Calculated properties

r2SCAN+SOC predicts that a (100)-oriented HfCu2Si2 surface (space group #139) (3.7 Å film) has a surface energy of 1.90 J/m².

GGA-PBEsol gives SrMgAu2Ga2 (space group #164) a lowest optical phonon frequency at Γ (imaginary shown as negative) of 55.67 1/cm.

HSE predicts that a (111)-oriented Ni6In2N surface (space group #225) (13.0 Å film) (remark: doubtful: it includes the strain energy of another functional's geometry) has a surface energy of 1.43 J/m².

DFT-LDA predicts that Na substituting for Ag (site 1 of 3) in Ag2SnSe3 (space group Fdd2) (1 in 8) has a computed widest DOS gap near the Fermi level E_F of 0.328 eV. Experiment gives undoped Ag2SnSe3 (phase not stated) a band gap of 0.81 eV (293 K, photoelectric gap, photoconductivity).

r²SCAN predicts that Ga replacing Si (GaSi) (6-fold site) in benitoite-type BaSi4O9 (1 in 8) has an optical reflectance for 589 nm light of 4.254 %, an optical constant n at 589 nm of 1.515, a 589 nm extinction coefficient of 0.066, an optical constant n at 193 nm of 1.865 and a 193 nm extinction coefficient of 0.029.

r2SCAN+D3(BJ)-ATM predicts that a neutral In antisite on the Sc site (InSc) in Sc3Ag3InSe8 (space group #166) (30-atom cell, from the pure elements) has an energy of formation of 3.20 eV.

HSE predicts that NbMoHf2O8 (space group C222) has a total magnetic moment per atom of 0.25 μB per atom.

GAM predicts that Sc3RuPt2 (space group #164) has an electronic DOS in a window of about ±0.2 eV centered on the Fermi energy of 0.705 states/eV per atom.

r2SCAN+SOC gives Hf6In5Sb (space group #65) an electronic DOS in a window of about ±0.4 eV centered on the Fermi energy of 0.566 states/eV per atom.

GGA-PBEsol gives ZrNiGe (space group Pnma) an average volume per atom of 15.2 Å^3/atom.

GGA-PBEsol gives the (110) surface of RhCu4Al5 (space group P4/m) (13.9 Å film) (remark: doubtful) an electronic DOS in a window of about ±0.2 eV centered on the Fermi energy of 0.319 states/eV per atom.

r²SCAN gives Cd2Zn3Se2Te3 (space group Cm) a directional harmonic mean hole mass ⟨1/m_h*⟩⁻¹ of 0.249 m_0.

GGA-PBEsol predicts that FeCo3Ni8 (space group #162) has an electronic DOS in a window of about ±0.4 eV centered on the Fermi energy of 1.127 states/eV per atom, a spin polarisation near the Fermi level of -61.51 %, a VRH shear modulus G of 108.9 GPa, a polycrystalline Young's modulus (Hill) of 282.6 GPa, a C11 of 392.4 GPa and a C12 of 176.1 GPa.

HISS gives a (010)-oriented TiWNi2Si2 surface (space group #11) (5.4 Å film) an electronic DOS in a window of about ±0.2 eV centered on the Fermi energy of 0.318 states/eV per atom.

GGA-PBEsol predicts that ZnO (space group #8) has a length of lattice vector a of 5.594 Å, a b of 3.231 Å, a c of 10.66 Å, a density of 5.702 g/cc, a ⟨d_NN⟩ of 1.974 Å and a mean Zn–neighbor distance (4 nearest neighbors) of 1.974 Å. Experimentally, ZnO (zincite, P63mc) has a density of 5.68 g/cm³ (specific gravity).

rVV10 predicts that Nb substituting for Ga in hexagonal GaTe (space group P63/mmc) (1 in 16) (remark: doubtful: a missing or small moment may come from starting with too little spin, or none) has an electronic DOS in a window of about ±0.4 eV centered on the Fermi energy of 0.185 states/eV per atom.

HSE gives the (10-10) surface of Rb2KRhCl6 (space group P-3m1) (12.1 Å film) a computed E_gap of 3.68 eV.

r2SCAN+SOC gives a neutral B interstitial in BaAgZn2 (space group R-3m) (32-atom cell, from the pure elements) an energy of formation of 1.74 eV.

GGA-PBEsol predicts that CaMgSn2P4O16 (space group #12) has an average volume per atom of 12.1 Å^3/atom.

GGA-PBEsol gives Na10LiCuAs4 (space group #10) an average volume per atom of 22.9 Å^3/atom.

HSE gives a (001)-oriented NP-LaPdSn surface (4.0 Å film) a work function φ of 2.72 eV.

HISS predicts that a (11-20)-oriented Sc3HfSn2C2 surface (space group #156) (6.7 Å film) has a computed E_gap of 0.00 eV.

PBEsol+DMFT gives a neutral Li interstitial (Li_{i}) in MgMnO2 (space group #12) (32-atom cell) a maximum long-time d-shell magnetic moment in the paramagnetic phase of 4.850 μB and a largest instantaneous d-shell magnetic moment of 4.864 μB.

vdW-DF3-opt2 predicts that a (010) slab of ScPdAu4 (about 9 Å thick (on the ordered crystal's own axes), with Ag for the outermost Au) has a work function φ of 4.65 eV.

DFT-LDA predicts that hcp Ru (space group P63/mmc) has an electronic DOS in a window of about ±0.4 eV centered on the Fermi energy of 0.784 states/eV per atom.

DFT-LDA predicts that KCrS2 (space group #160) has a largest on-site spin moment of 3.297 μB. When KCrS2 (R-3m) is measured, the ordered moment is 3.04 μB (powder, for Cr, neutron diffraction).

GGA-PBEsol gives beta-USi2 a ΔH_f of -0.31 eV atom⁻¹. Experimentally, USi2 (phase not stated) has a formation enthalpy of -31.2 kcal/mol (298 K).

rVV10 gives a 2D form of Sn3ZnO4 (space group #38) (1 layer) (remark: doubtful) an IP of 5.05 eV.

GGA-PBEsol gives a (101) slab of Sr2YCu3O6 (about 11 Å thick (on the ordered crystal's own axes), with Zn for the outermost Cu) an electronic DOS in a window of about ±0.2 eV centered on the Fermi energy of 0.129 states/eV per atom.

r²SCAN gives Pd2Bi (space group Cmc21) an average volume per atom of 19.0 Å^3/atom.

r²SCAN predicts that LaYAl2O6 (space group #44) (remark: doubtful) has a directional harmonic mean hole mass ⟨1/m_h*⟩⁻¹ of 1.065 m_0.

r2SCAN+rVV10 predicts that the neutral N vacancy (Vac_{N}) (next to 3 Ti, 1 V and 2 Zr) in ZrTi2VN4 (space group #22) (32-atom cell, from the pure elements) (remark: doubtful: it includes the strain energy of another functional's geometry) has an energy of formation of 3.21 eV.